Calculated properties

hexagonal Ru7B3 in P6_3mc by anisotropic Eliashberg theory in r²SCAN → Tc (anisotropic Eliashberg, r2SCAN) 11.9 K [experiment: superconducting temperature = 2.6 K (from the bulk magnetisation, on a single crystal)]
cubic Nb3Ni in Pm-3n by anisotropic Eliashberg theory in r²SCAN → Tc (anisotropic Eliashberg, r2SCAN) 10.8 K
spinel nickel cobalt sulphide by anisotropic Eliashberg theory in r²SCAN → Tc (anisotropic Eliashberg, r2SCAN) 0.1 K